Relaxed structures from a DFT study of Au on Ta's site in LiTaO3 (R3c)

They can include metastable forms and reference structures, such as a clean host or a free molecule. Learned potentials proposed many of the starting structures, and made any amorphous part.

A periodic cell (AuLi38O114Ta37, charge +1, atomic moments summing to 0.9 μB), relaxed in r2SCAN with forces of up to 0.13 eV/Å left:
190
Lattice="7.706 10.3812 4.6005 12.8434 -1.483 -4.6005 -5.1374 11.8642 -4.6005" pbc="T T T"
Li 7.709 10.379 -9.196
O 8.401 8.961 -7.517
O 6.128 10.489 -7.515
O 8.589 11.696 -7.517
Li 5.123 8.882 -6.863
Li 10.293 8.888 -6.872
Li 7.701 13.369 -6.866
Au 7.705 10.384 -6.274
Ta 10.278 5.928 -6.184
Ta 2.565 10.377 -6.183
Ta 10.274 14.833 -6.184
O 12.197 3.016 -5.223
O 9.272 4.612 -5.218
O 6.79 5.715 -5.222
O 11.921 5.729 -5.221
O 4.513 7.469 -5.226
O 9.636 7.475 -5.234
O 6.758 9.013 -5.21
O 1.57 9.057 -5.22
O 11.823 9.072 -5.225
O -0.918 10.176 -5.221
O 4.222 10.165 -5.231
O 9.358 10.25 -5.204
O 1.928 11.911 -5.221
O 6.991 11.884 -5.209
O 12.205 11.921 -5.224
O 4.124 13.507 -5.221
O 9.26 13.505 -5.233
O 6.78 14.603 -5.226
O 11.92 14.62 -5.219
O 9.629 16.359 -5.222
O 11.842 17.952 -5.219
Li 10.275 2.971 -4.567
Li 2.575 7.411 -4.568
Li 7.732 7.394 -4.59
Li 12.843 7.42 -4.569
Li 5.106 11.849 -4.587
Li 0.006 11.859 -4.567
Li 10.281 11.9 -4.587
Li 7.701 16.308 -4.569
Li 12.838 16.307 -4.567
Ta 10.262 0.019 -3.89
Ta 7.707 4.446 -3.88
Ta 12.838 4.45 -3.882
Ta 0.003 8.899 -3.88
Ta 5.132 8.908 -3.881
Ta 10.269 8.882 -3.879
Ta -2.546 13.346 -3.89
Ta 2.564 13.345 -3.88
Ta 7.716 13.347 -3.882
Ta 12.843 13.349 -3.88
Ta 10.274 17.79 -3.88
Ta 15.397 17.774 -3.889
O 8.628 -0.211 -2.921
O 5.775 1.528 -2.92
O 10.927 1.516 -2.911
O 3.567 3.124 -2.915
O 8.712 3.118 -2.923
O 13.845 3.132 -2.923
O 6.058 4.239 -2.918
O 11.193 4.234 -2.921
O 3.211 5.981 -2.926
O 8.351 5.978 -2.925
O 13.48 5.982 -2.922
O 1.008 7.58 -2.92
O 6.144 7.577 -2.934
O 11.266 7.575 -2.919
O -1.643 8.688 -2.924
O 3.497 8.699 -2.921
O 8.616 8.696 -2.932
O 13.763 8.689 -2.925
O 0.638 10.435 -2.921
O 5.789 10.435 -2.93
O 10.914 10.43 -2.938
O 16.059 10.426 -2.917
O -1.585 12.023 -2.908
O 3.568 12.025 -2.922
O 8.709 12.012 -2.932
O 13.848 12.026 -2.916
O 0.911 13.14 -2.925
O 6.057 13.136 -2.936
O 11.196 13.141 -2.925
O 16.338 13.136 -2.918
O -1.928 14.879 -2.922
O 3.209 14.879 -2.919
O 8.353 14.867 -2.922
O 13.491 14.885 -2.926
O 1.002 16.479 -2.916
O 6.142 16.473 -2.924
O 11.284 16.474 -2.918
O 16.416 16.476 -2.919
O 3.49 17.593 -2.917
O 8.628 17.581 -2.922
O 13.771 17.604 -2.91
O 10.915 19.323 -2.923
Li 7.7 1.478 -2.264
Li 0.002 5.933 -2.267
Li 5.135 5.933 -2.272
Li 10.272 5.926 -2.263
Li 15.408 5.932 -2.266
Li 2.566 10.382 -2.264
Li 7.703 10.379 -2.276
Li 12.84 10.376 -2.272
Li -0.001 14.833 -2.264
Li 5.139 14.828 -2.271
Li 10.277 14.828 -2.263
Li 15.415 14.826 -2.264
Li 7.705 19.274 -2.266
Ta -0.006 2.965 -1.581
Ta 5.14 2.972 -1.584
Ta 10.264 2.966 -1.575
Ta 2.567 7.41 -1.577
Ta 7.698 7.411 -1.581
Ta 12.849 7.412 -1.576
Ta 17.983 7.407 -1.581
Ta 0.007 11.87 -1.575
Ta 5.14 11.87 -1.582
Ta 10.279 11.855 -1.582
Ta 15.402 11.86 -1.585
Ta 2.574 16.305 -1.584
Ta 7.704 16.315 -1.576
Ta 12.845 16.302 -1.574
Ta 5.141 20.764 -1.581
O 1.925 0.054 -0.624
O 4.133 1.643 -0.61
O 1.632 2.752 -0.602
O 6.779 2.759 -0.619
O 4.492 4.495 -0.62
O 9.629 4.494 -0.618
O 1.566 6.094 -0.62
O 6.699 6.09 -0.625
O 11.838 6.093 -0.621
O 4.217 7.209 -0.623
O 9.348 7.206 -0.625
O 14.49 7.207 -0.62
O 1.929 8.947 -0.624
O 7.062 8.945 -0.625
O 12.199 8.945 -0.624
O 17.352 8.936 -0.603
O 4.136 10.547 -0.623
O 9.272 10.539 -0.624
O 14.413 10.538 -0.617
O 19.542 10.536 -0.621
O 1.646 11.66 -0.616
O 6.786 11.658 -0.624
O 11.925 11.652 -0.628
O 17.061 11.654 -0.61
O 4.495 13.401 -0.628
O 9.635 13.39 -0.627
O 14.772 13.39 -0.62
O 1.569 14.994 -0.617
O 6.705 14.989 -0.621
O 11.844 14.988 -0.616
O 4.216 16.109 -0.619
O 9.354 16.102 -0.623
O 1.927 17.846 -0.612
O 7.064 17.843 -0.622
O 4.137 19.457 -0.6
O 1.654 20.554 -0.621
Li 2.564 4.447 0.035
Li 7.703 4.449 0.037
Li 5.138 8.899 0.032
Li 10.273 8.895 0.032
Li 15.416 8.892 0.036
Li 2.572 13.347 0.037
Li 7.709 13.344 0.033
Li 12.844 13.341 0.037
Li 5.139 17.799 0.036
Ta 5.134 5.933 0.72
Ta 10.274 5.934 0.722
Ta 2.57 10.376 0.722
Ta 7.705 10.379 0.719
Ta 12.841 10.376 0.72
Ta 5.139 14.829 0.72
Ta 10.27 14.827 0.722
O 3.488 5.726 1.68
O 5.783 7.462 1.679
O 10.917 7.462 1.681
O 3.572 9.059 1.684
O 8.711 9.06 1.68
O 13.845 9.056 1.681
O 6.059 10.17 1.678
O 11.195 10.176 1.68
O 8.346 11.913 1.677
O 6.137 13.506 1.682
O 8.627 14.621 1.681
O 5.782 16.362 1.678
Li 7.709 7.418 2.331
Li 5.139 11.857 2.331
Li 10.268 11.862 2.331

A periodic cell (AuLi38O114Ta37, charge +3, atomic moments summing to 2.6 μB), relaxed in r2SCAN:
190
Lattice="7.706 10.3812 4.6005 12.8434 -1.483 -4.6005 -5.1374 11.8642 -4.6005" pbc="T T T"
O 8.457 8.994 -7.557
O 6.128 10.423 -7.554
O 8.53 11.725 -7.557
Li 10.348 8.828 -6.941
Li 5.038 8.862 -6.942
Li 7.727 13.447 -6.94
Au 7.707 10.38 -6.36
Ta 10.284 5.932 -6.188
Ta 2.566 10.371 -6.187
Ta 10.268 14.837 -6.188
O 9.644 7.508 -5.258
O 4.25 10.14 -5.257
O 9.225 13.495 -5.257
O 12.187 3.015 -5.217
O 9.276 4.625 -5.214
O 6.805 5.71 -5.214
O 11.921 5.737 -5.211
O 4.565 7.503 -5.235
O 6.874 8.982 -5.208
O 1.577 9.052 -5.209
O 11.773 9.099 -5.231
O -0.913 10.183 -5.218
O 9.335 10.357 -5.213
O 6.914 11.803 -5.211
O 1.937 11.901 -5.216
O 12.202 11.936 -5.214
O 4.112 13.497 -5.212
O 6.783 14.544 -5.233
O 11.907 14.618 -5.215
O 9.62 16.354 -5.21
O 11.845 17.945 -5.216
Li 10.275 2.989 -4.582
Li 7.789 7.319 -4.552
Li 2.563 7.395 -4.574
Li 12.863 7.418 -4.574
Li 0.022 11.85 -4.582
Li 7.692 16.327 -4.574
Li 12.822 16.299 -4.582
Li 5.018 11.839 -4.547
Li 10.313 11.979 -4.548
Ta 10.253 0.033 -3.92
Ta 7.714 4.438 -3.879
Ta 12.823 4.455 -3.872
Ta 10.315 8.828 -3.851
Ta 0.015 8.91 -3.872
Ta -2.529 13.348 -3.92
Ta 2.555 13.343 -3.879
Ta 12.847 13.358 -3.879
Ta 10.277 17.775 -3.872
Ta 15.393 17.76 -3.921
Ta 5.055 8.896 -3.849
Ta 7.745 13.418 -3.85
O 8.589 8.712 -3.003
O 5.816 10.449 -3
O 8.709 11.983 -3
O 8.644 -0.221 -2.918
O 5.768 1.528 -2.92
O 10.951 1.472 -2.88
O 3.564 3.126 -2.913
O 8.724 3.099 -2.926
O 13.854 3.145 -2.928
O 6.063 4.235 -2.912
O 11.189 4.212 -2.904
O 3.208 5.997 -2.934
O 8.351 5.98 -2.931
O 13.477 5.982 -2.914
O 11.255 7.538 -2.899
O 1.008 7.582 -2.912
O 6.129 7.596 -2.941
O -1.635 8.674 -2.928
O 3.467 8.727 -2.9
O 13.75 8.679 -2.933
O 0.622 10.449 -2.905
O 10.905 10.409 -2.943
O 16.058 10.422 -2.915
O -1.634 12.024 -2.879
O 3.571 12.023 -2.93
O 13.849 12.032 -2.911
O 0.889 13.14 -2.926
O 6.081 13.138 -2.942
O 11.194 13.141 -2.931
O 16.341 13.13 -2.919
O -1.945 14.87 -2.918
O 3.204 14.876 -2.913
O 8.392 14.878 -2.9
O 13.502 14.904 -2.927
O 1.007 16.485 -2.919
O 6.157 16.468 -2.933
O 11.305 16.482 -2.903
O 16.418 16.494 -2.917
O 3.493 17.595 -2.914
O 8.63 17.58 -2.913
O 13.798 17.645 -2.882
O 10.897 19.324 -2.928
Li 7.691 1.465 -2.266
Li -0.005 5.933 -2.268
Li 5.128 5.935 -2.274
Li 15.411 5.926 -2.268
Li 7.704 10.38 -2.27
Li 12.842 10.37 -2.274
Li -0.008 14.848 -2.266
Li 5.144 14.833 -2.274
Li 15.433 14.824 -2.267
Li 7.709 19.281 -2.268
Li 10.263 5.898 -2.234
Li 2.545 10.405 -2.234
Li 10.307 14.836 -2.233
Ta 10.242 2.95 -1.574
Ta -0.018 2.97 -1.584
Ta 5.142 2.983 -1.593
Ta 2.546 7.387 -1.552
Ta 7.691 7.413 -1.583
Ta 12.877 7.407 -1.552
Ta 17.985 7.395 -1.584
Ta 0.003 11.898 -1.574
Ta 5.144 11.876 -1.583
Ta 10.283 11.851 -1.583
Ta 15.394 11.858 -1.593
Ta 2.582 16.299 -1.593
Ta 7.694 16.346 -1.552
Ta 12.873 16.291 -1.575
Ta 5.152 20.774 -1.584
O 1.925 0.065 -0.638
O 4.128 1.638 -0.596
O 1.615 2.749 -0.588
O 6.775 2.752 -0.617
O 4.486 4.491 -0.617
O 9.642 4.478 -0.608
O 1.554 6.076 -0.613
O 6.693 6.097 -0.637
O 11.84 6.095 -0.616
O 4.212 7.206 -0.624
O 9.346 7.202 -0.636
O 14.51 7.205 -0.614
O 1.928 8.944 -0.617
O 12.203 8.943 -0.624
O 17.361 8.922 -0.588
O 7.064 8.95 -0.641
O 9.267 10.54 -0.639
O 14.418 10.537 -0.615
O 19.532 10.532 -0.637
O 4.134 10.55 -0.634
O 11.923 11.645 -0.639
O 1.626 11.656 -0.608
O 6.788 11.653 -0.641
O 17.067 11.653 -0.597
O 4.503 13.401 -0.638
O 9.639 13.391 -0.635
O 14.779 13.389 -0.616
O 1.566 15.002 -0.615
O 6.704 14.995 -0.622
O 11.851 15.01 -0.607
O 4.216 16.115 -0.617
O 9.351 16.104 -0.617
O 1.924 17.852 -0.599
O 7.054 17.862 -0.614
O 4.143 19.472 -0.587
O 1.662 20.547 -0.638
Li 2.553 4.442 0.041
Li 7.7 4.453 0.035
Li 5.14 8.899 0.029
Li 10.271 8.897 0.029
Li 15.424 8.886 0.042
Li 2.576 13.348 0.035
Li 7.707 13.342 0.029
Li 12.841 13.338 0.035
Li 5.14 17.811 0.041
Ta 5.128 5.931 0.72
Ta 10.282 5.94 0.73
Ta 2.571 10.368 0.73
Ta 7.705 10.38 0.719
Ta 12.847 10.372 0.72
Ta 5.141 14.837 0.72
Ta 10.262 14.832 0.73
O 3.486 5.719 1.688
O 5.78 7.459 1.674
O 10.919 7.464 1.687
O 3.572 9.056 1.689
O 8.716 9.063 1.675
O 13.853 9.058 1.689
O 6.058 10.164 1.674
O 11.198 10.174 1.674
O 8.341 11.916 1.674
O 6.137 13.509 1.675
O 8.624 14.623 1.688
O 5.777 16.366 1.688
Li 7.71 7.427 2.304
Li 5.146 11.851 2.305
Li 10.259 11.859 2.305
Li 7.706 10.38 4.491

A periodic cell (AuLi16O48Ta15, charge +4, net moment 2 μB), relaxed in HSE06 with forces of up to 0.12 eV/Å left:
80
Lattice="5.1374 -8.8982 0 -5.1374 -8.8982 0 -5.1374 -2.9661 -9.201" pbc="T T T"
Li -2.698 -16.381 -9.14
Li -7.662 -16.145 -9.146
Li -5.095 -11.934 -9.112
Ta -2.642 -10.208 -8.677
Ta -5.266 -6.149 -8.655
Ta -5.099 -14.854 -8.498
Ta -7.71 -10.394 -8.428
O -0.088 -12.814 -7.889
O -4.082 -16.109 -7.485
O -6.737 -15.135 -7.534
O -1.616 -15.006 -7.478
O -4.566 -13.315 -7.481
O -1.286 -12.167 -7.548
O -4.107 -10.679 -7.514
O -1.942 -8.918 -7.47
O -7.058 -8.848 -7.487
O -4.141 -7.185 -7.51
O -4.251 -19.332 -7.374
O -6.758 -11.686 -7.41
Li -5.16 -17.666 -6.896
Li -2.742 -13.52 -6.854
Li -7.311 -13.489 -6.817
Li -5.119 -8.911 -6.83
Ta -2.511 -16.328 -6.166
Ta -5.075 -11.832 -6.163
Au 0.078 -11.734 -6.178
Ta -2.576 -7.422 -6.195
O -3.17 -5.77 -5.318
O -3.087 -14.717 -5.204
O -6.154 -13.149 -5.19
O -3.444 -12.116 -5.196
O -5.702 -10.316 -5.211
O -3.563 -8.698 -5.198
O -6.04 -7.628 -5.179
O -0.944 -7.624 -5.189
O -3.573 -17.54 -5.149
O -0.751 -13.145 -5.058
O -0.712 -10.327 -5.09
O -3.433 -2.87 -5.124
Li -5.087 -14.84 -4.911
Li -5.042 -6.024 -4.556
Li -2.437 -19.072 -4.532
Li -2.606 -10.402 -4.526
Ta -5.091 -8.894 -3.87
Ta -0.022 -8.899 -3.88
Ta -2.693 -13.359 -3.752
Ta -2.512 -4.551 -3.83
O 0.91 -13.571 -2.98
O -1.978 -2.969 -2.958
O -1.602 -18.052 -2.914
O -1.595 -14.645 -2.881
O -4.099 -10.174 -2.861
O 1.015 -10.223 -2.941
O -1.615 -9.096 -2.856
O -4.507 -7.359 -2.886
O -1.62 -5.872 -2.85
O -4.296 -13.537 -2.838
O -1.974 -11.838 -2.842
O 0.686 -7.383 -2.841
Li -2.486 -16.367 -2.588
Li -5.21 -11.761 -2.435
Li -0.019 -11.872 -2.302
Li -2.662 -7.511 -2.224
Ta 0 -14.811 -1.575
Ta 2.523 -10.414 -1.61
Ta -0.068 -6.082 -1.633
Ta -2.527 -10.376 -1.529
O -0.931 -1.843 -0.773
Li -5.122 -8.964 -0.651
O -1.003 -16.159 -0.605
O -0.632 -13.302 -0.615
O 1.561 -11.728 -0.622
O -0.905 -10.588 -0.58
O 2.011 -8.888 -0.555
O -3.175 -8.819 -0.58
O -3.535 -6.171 -0.557
O 1.611 -6.036 -0.564
O -0.738 -4.52 -0.58
O -3.594 -11.579 -0.451
O -0.975 -7.277 -0.512

A periodic cell (AuLi16O48Ta15, charge +3, net moment 3 μB), relaxed in HSE06 with forces of up to 0.11 eV/Å left:
80
Lattice="5.1374 -8.8982 0 -5.1374 -8.8982 0 -5.1374 -2.9661 -9.201" pbc="T T T"
Li -7.675 -16.257 -9.168
Li -2.631 -16.324 -9.164
Li -5.092 -11.919 -9.164
Ta -5.138 -14.832 -8.51
Ta -7.695 -10.385 -8.491
Ta -2.575 -10.375 -8.487
Ta -5.144 -5.944 -8.49
O -4.329 -19.425 -7.556
O -1.564 -11.833 -7.552
O -4.379 -4.336 -7.554
O -4.07 -16.074 -7.521
O -6.751 -15.127 -7.528
O -4.589 -13.276 -7.529
O -4.196 -10.627 -7.508
O -7.103 -8.841 -7.512
O -4.107 -7.218 -7.503
O -1.576 -14.971 -7.443
O -6.796 -11.674 -7.436
O -1.9 -8.939 -7.446
Li -5.091 -17.646 -6.972
Li -7.6 -13.463 -6.971
Li -2.721 -13.391 -6.972
Li -5.137 -8.905 -6.849
Au 0 -11.867 -6.388
Ta -2.537 -16.317 -6.177
Ta -5.153 -11.846 -6.173
Ta -2.578 -7.445 -6.176
O -3.607 -17.584 -5.218
O -3.134 -14.733 -5.214
O -6.204 -13.152 -5.202
O -0.819 -13.24 -5.209
O -3.52 -12.126 -5.21
O -0.782 -10.465 -5.218
O -5.758 -10.319 -5.215
O -3.583 -8.725 -5.207
O -0.913 -7.7 -5.208
O -6.059 -7.638 -5.206
O -3.14 -5.873 -5.222
O -3.532 -2.991 -5.216
Li -5.133 -14.832 -4.704
Li -2.519 -19.145 -4.539
Li -2.707 -10.411 -4.537
Li -5.034 -6.041 -4.548
Ta -5.138 -8.899 -3.867
Ta -2.688 -13.358 -3.807
Ta 0.054 -8.788 -3.805
Ta -2.502 -4.552 -3.805
O 0.912 -13.552 -2.987
O -1.92 -11.804 -2.985
O 1.011 -10.226 -2.981
O -1.642 -18.03 -2.922
O -1.591 -14.625 -2.911
O -4.11 -10.2 -2.916
O -1.595 -9.107 -2.923
O -4.516 -7.35 -2.926
O -1.949 -2.954 -2.927
O -4.26 -13.536 -2.839
O 0.688 -7.335 -2.841
O -1.559 -5.821 -2.834
Li -2.493 -16.336 -2.279
Li 0 -11.867 -2.297
Li -5.16 -11.795 -2.289
Li -2.621 -7.477 -2.287
Ta -0.018 -14.823 -1.588
Ta -2.547 -10.377 -1.588
Ta 2.57 -10.408 -1.588
Ta 0.003 -5.934 -1.472
O -3.163 -8.825 -0.651
O -1.035 -16.13 -0.644
O -0.628 -13.291 -0.634
O -3.561 -11.657 -0.59
O 1.563 -11.697 -0.626
O -0.92 -10.594 -0.627
O 1.969 -8.874 -0.598
O -3.534 -6.154 -0.588
O -0.921 -1.732 -0.644
O -0.981 -7.253 -0.528
O 1.639 -6.123 -0.53
O -0.647 -4.414 -0.537
Li -5.132 -8.9 -0.169

A periodic cell (AuLi16O48Ta15, charge +2, net moment 2 μB), relaxed in HSE06 with forces of up to 0.15 eV/Å left:
80
Lattice="5.1374 -8.8982 0 -5.1374 -8.8982 0 -5.1374 -2.9661 -9.201" pbc="T T T"
Li -7.693 -16.287 -9.175
Li -2.636 -16.321 -9.173
Li -5.103 -11.895 -9.157
Ta -5.158 -14.823 -8.496
Ta -7.683 -10.4 -8.487
Ta -2.573 -10.383 -8.486
Ta -5.142 -5.944 -8.493
O -4.278 -19.46 -7.508
O -4.081 -16.079 -7.518
O -6.759 -15.084 -7.507
O -4.547 -13.278 -7.54
O -1.556 -11.775 -7.529
O -6.718 -11.669 -7.49
O -4.192 -10.611 -7.504
O -1.899 -8.907 -7.489
O -7.1 -8.84 -7.515
O -4.115 -7.229 -7.514
O -4.38 -4.355 -7.55
O -1.575 -14.972 -7.44
Li -5.092 -17.671 -6.988
Li -2.69 -13.361 -6.99
Li -5.135 -8.915 -6.856
Li -7.646 -13.365 -6.845
Au 0.048 -11.907 -6.345
Ta -2.549 -16.317 -6.174
Ta -5.13 -11.867 -6.169
Ta -2.578 -7.456 -6.183
O -3.448 -3.16 -5.266
O -3.602 -17.601 -5.218
O -3.136 -14.737 -5.206
O -0.786 -13.276 -5.194
O -6.13 -13.177 -5.205
O -3.467 -12.115 -5.232
O -0.715 -10.511 -5.161
O -5.756 -10.34 -5.214
O -3.586 -8.739 -5.216
O -0.912 -7.737 -5.227
O -6.064 -7.645 -5.213
O -3.14 -5.929 -5.196
Li -0.047 -5.93 -4.662
Li 2.545 -10.381 -4.611
Li -2.683 -10.406 -4.541
Li -5.023 -6.077 -4.525
Ta -5.158 -8.912 -3.871
Ta -2.587 -4.442 -3.897
Ta -2.68 -13.353 -3.81
Ta 0.06 -8.789 -3.802
O -1.906 -11.798 -2.987
O -1.644 -18.014 -2.911
O -1.596 -14.622 -2.908
O 0.907 -13.57 -2.95
O -4.118 -10.206 -2.918
O 0.994 -10.196 -2.93
O -1.603 -9.098 -2.926
O -4.527 -7.36 -2.929
O 0.675 -7.31 -2.873
O -1.559 -5.734 -2.88
O -1.951 -2.914 -2.932
O -4.241 -13.501 -2.835
Li 0.006 -11.866 -2.289
Li -2.609 -7.413 -2.329
Li -0.042 -2.893 -2.283
Li -2.514 -16.316 -2.247
Ta -0.015 -14.824 -1.583
Ta -2.554 -10.37 -1.591
Ta 2.563 -10.397 -1.585
Ta -0.042 -5.908 -1.518
O -1.039 -16.132 -0.648
O -0.634 -13.292 -0.622
O -3.564 -11.663 -0.599
O 1.559 -11.692 -0.623
O -0.93 -10.59 -0.623
O 1.955 -8.862 -0.601
O -3.178 -8.834 -0.639
O -1.011 -7.238 -0.574
O -3.544 -6.161 -0.575
O 1.6 -6.135 -0.555
O -0.927 -1.715 -0.627
O -0.662 -4.394 -0.549
Li -5.15 -8.89 -0.111

A periodic cell (AuLi16O48Ta15, charge +1, net moment 1 μB), relaxed in HSE06 with forces of up to 0.13 eV/Å left:
80
Lattice="5.1374 -8.8982 0 -5.1374 -8.8982 0 -5.1374 -2.9661 -9.201" pbc="T T T"
Li -7.686 -16.295 -9.175
Li -2.606 -16.331 -9.166
Li -5.117 -11.876 -9.162
Ta -5.141 -14.825 -8.482
Ta -7.684 -10.399 -8.485
Ta -2.58 -10.394 -8.486
Ta -5.154 -5.953 -8.48
O -4.24 -19.493 -7.507
O -4.102 -16.12 -7.524
O -6.759 -15.084 -7.501
O -1.613 -15.049 -7.49
O -4.514 -13.304 -7.516
O -1.573 -11.771 -7.518
O -6.702 -11.692 -7.511
O -4.2 -10.612 -7.511
O -7.087 -8.86 -7.507
O -1.902 -8.914 -7.482
O -4.117 -7.24 -7.512
O -4.434 -4.386 -7.501
Li -5.087 -17.729 -6.981
Li -5.143 -8.92 -6.856
Li -2.575 -13.38 -6.85
Li -2.531 -4.459 -6.844
Au -0.003 -11.927 -6.306
Ta -2.574 -16.334 -6.17
Ta -5.135 -11.872 -6.171
Ta -2.576 -7.454 -6.178
O -3.619 -17.657 -5.234
O -3.202 -14.803 -5.205
O -0.974 -13.267 -5.241
O -6.15 -13.174 -5.219
O -3.506 -12.097 -5.204
O -5.761 -10.342 -5.214
O -3.588 -8.742 -5.216
O -0.918 -7.739 -5.216
O -6.082 -7.649 -5.207
O -3.154 -5.936 -5.189
O -3.498 -3.194 -5.225
O -0.748 -10.522 -5.149
Li -5.15 -14.803 -4.609
Li 2.545 -10.404 -4.624
Li -5.109 -5.953 -4.598
Li -2.699 -10.405 -4.531
Ta -2.535 -13.35 -3.898
Ta -5.153 -8.899 -3.868
Ta -2.593 -4.444 -3.892
Ta 0.059 -8.815 -3.803
O -1.913 -11.796 -2.95
O -1.643 -18.014 -2.908
O -1.556 -14.654 -2.91
O -4.162 -13.555 -2.881
O 0.95 -13.581 -2.894
O -4.118 -10.205 -2.916
O 0.996 -10.216 -2.923
O -1.599 -9.108 -2.921
O -4.511 -7.374 -2.913
O 0.693 -7.353 -2.87
O -1.529 -5.744 -2.91
O -1.935 -2.916 -2.929
Li 0.009 -11.883 -2.281
Li -5.127 -11.846 -2.325
Li -2.576 -7.41 -2.296
Li -2.508 -16.311 -2.248
Ta -0.004 -14.836 -1.572
Ta -2.555 -10.384 -1.58
Ta 2.579 -10.404 -1.581
Ta 0.001 -5.89 -1.564
O -1.023 -16.145 -0.624
O -0.629 -13.3 -0.618
O -3.565 -11.663 -0.586
O 1.568 -11.695 -0.615
O -0.927 -10.596 -0.609
O 1.954 -8.868 -0.605
O -3.176 -8.839 -0.64
O -0.999 -7.216 -0.593
O -3.523 -6.16 -0.578
O 1.627 -6.141 -0.561
O -0.634 -4.384 -0.59
O -0.926 -1.707 -0.607
Li -5.129 -8.888 -0.035

A periodic cell (AuLi16O48Ta15), relaxed in HSE06 with forces of up to 0.38 eV/Å left:
80
Lattice="5.1374 -8.8982 0 -5.1374 -8.8982 0 -5.1374 -2.9661 -9.201" pbc="T T T"
Li -5.118 -11.875 -9.172
Li -7.709 -7.438 -9.177
Li -2.566 -7.415 -9.173
Li -5.125 -2.984 -9.163
Ta -5.136 -14.841 -8.474
Ta -7.686 -10.394 -8.485
Ta -2.575 -10.378 -8.484
Ta -5.148 -5.958 -8.482
O -4.223 -19.485 -7.499
O -4.128 -16.142 -7.504
O -6.768 -15.058 -7.509
O -1.626 -15.05 -7.51
O -4.507 -13.309 -7.512
O -6.703 -11.691 -7.507
O -1.569 -11.725 -7.492
O -4.202 -10.61 -7.516
O -7.074 -8.857 -7.519
O -1.936 -8.867 -7.518
O -4.127 -7.248 -7.511
O -4.469 -4.404 -7.502
Li -5.135 -8.911 -6.865
Li -0.017 -8.918 -6.85
Li -2.566 -4.443 -6.855
Li -2.541 -13.366 -6.843
Au 0.006 -11.879 -6.286
Ta -2.567 -16.33 -6.172
Ta -5.129 -11.878 -6.171
Ta -2.567 -7.426 -6.172
O -3.566 -17.632 -5.204
O -3.18 -14.789 -5.22
O -6.146 -13.174 -5.214
O -0.976 -13.197 -5.206
O -3.502 -12.085 -5.202
O -0.658 -10.36 -5.213
O -5.756 -10.341 -5.218
O -3.572 -8.731 -5.212
O -0.931 -7.655 -5.216
O -6.068 -7.642 -5.21
O -3.19 -5.899 -5.21
O -3.494 -3.155 -5.207
Li -2.557 -10.404 -4.604
Li -5.123 -5.932 -4.603
Li 0.003 -5.943 -4.584
Li -2.572 -1.489 -4.606
Ta -2.529 -13.342 -3.893
Ta -5.136 -8.909 -3.871
Ta -0.002 -8.95 -3.891
Ta -2.603 -4.434 -3.895
O -1.632 -18.021 -2.91
O -1.555 -14.666 -2.914
O -4.177 -13.577 -2.911
O 0.938 -13.574 -2.896
O -1.938 -11.828 -2.895
O -4.129 -10.213 -2.905
O 1.009 -10.212 -2.891
O -1.636 -9.127 -2.919
O -4.502 -7.377 -2.913
O 0.619 -7.393 -2.916
O -1.565 -5.74 -2.91
O -1.934 -2.922 -2.921
Li 0.002 -11.877 -2.283
Li -2.567 -7.424 -2.293
Li 2.568 -7.429 -2.292
Li 0.006 -2.977 -2.295
Ta -0.005 -14.846 -1.573
Ta -2.561 -10.387 -1.573
Ta 2.579 -10.403 -1.574
Ta 0.004 -5.943 -1.614
O -1.009 -16.151 -0.612
O -0.627 -13.31 -0.613
O -3.565 -11.677 -0.585
O 1.572 -11.703 -0.607
O -0.927 -10.599 -0.605
O 1.962 -8.874 -0.594
O -3.189 -8.849 -0.619
O -1.009 -7.236 -0.604
O -3.517 -6.16 -0.586
O 1.631 -6.17 -0.603
O -0.609 -4.41 -0.609
O -0.922 -1.712 -0.61

A periodic cell (AuLi16O48Ta15, charge -1, net moment 1 μB), relaxed in HSE06 with forces of up to 0.25 eV/Å left:
80
Lattice="5.1374 -8.8982 0 -5.1374 -8.8982 0 -5.1374 -2.9661 -9.201" pbc="T T T"
Li -5.128 -11.865 -9.18
Li -7.688 -7.431 -9.19
Li -2.57 -7.435 -9.172
Li -5.119 -3.026 -9.1
Ta -5.137 -14.841 -8.47
Ta -7.699 -10.395 -8.474
Ta -2.562 -10.388 -8.471
Ta -5.124 -5.978 -8.49
O -4.369 -4.494 -7.653
O -4.205 -19.481 -7.488
O -4.13 -16.144 -7.504
O -6.772 -15.055 -7.517
O -1.618 -15.058 -7.512
O -4.5 -13.313 -7.508
O -6.693 -11.689 -7.508
O -1.571 -11.73 -7.5
O -4.199 -10.607 -7.51
O -7.07 -8.858 -7.513
O -1.929 -8.868 -7.512
O -4.121 -7.294 -7.527
Li -5.13 -8.912 -6.876
Li -2.584 -4.429 -6.863
Li -2.513 -13.372 -6.838
Li -0.026 -8.956 -6.792
Au 0.007 -11.88 -6.258
Ta -2.573 -16.321 -6.172
Ta -5.129 -11.882 -6.17
Ta -2.558 -7.412 -6.166
O -3.567 -17.614 -5.199
O -3.181 -14.783 -5.223
O -6.137 -13.175 -5.212
O -0.988 -13.214 -5.196
O -3.502 -12.074 -5.201
O -5.758 -10.342 -5.215
O -0.747 -10.178 -5.171
O -3.573 -8.717 -5.205
O -6.069 -7.636 -5.207
O -0.939 -7.571 -5.196
O -3.215 -5.891 -5.222
O -3.478 -3.163 -5.192
Li -2.581 -10.382 -4.59
Li 2.542 -10.385 -4.6
Li -5.129 -5.925 -4.616
Li 0.019 -5.925 -4.541
Ta -2.512 -13.336 -3.901
Ta -5.142 -8.902 -3.878
Ta -0.037 -8.944 -3.886
Ta -2.608 -4.423 -3.905
O -1.634 -18.012 -2.91
O -1.563 -14.664 -2.893
O -4.174 -13.567 -2.926
O 0.937 -13.573 -2.89
O -1.92 -11.809 -2.915
O -4.126 -10.204 -2.915
O 1 -10.204 -2.895
O -4.504 -7.375 -2.91
O 0.631 -7.349 -2.922
O -1.571 -5.739 -2.92
O -1.937 -2.918 -2.917
O -1.64 -9.078 -2.846
Li 0.009 -11.87 -2.282
Li -2.564 -7.398 -2.266
Li 2.546 -7.42 -2.282
Li 0.017 -2.994 -2.265
Ta -0.007 -14.85 -1.571
Ta -2.567 -10.386 -1.57
Ta 2.577 -10.394 -1.577
Ta 0.01 -5.953 -1.624
O -3.566 -11.735 -0.665
O -0.627 -4.421 -0.651
O -0.997 -16.157 -0.601
O -0.624 -13.314 -0.607
O 1.564 -11.699 -0.61
O -0.934 -10.605 -0.596
O -3.2 -8.863 -0.598
O 1.953 -8.869 -0.598
O -1.01 -7.236 -0.603
O -3.509 -6.16 -0.594
O 1.638 -6.173 -0.604
O -0.934 -1.723 -0.624
